First-principles data

formula & space group & functional & cell length a [Å] & c-axis length [Å] & expt. \\
\hline
NpOSe & No. 129 & PBEsol & 3.817 & 6.881 & a = 3.873, c = 6.924 Å (100 K, diffraction) \\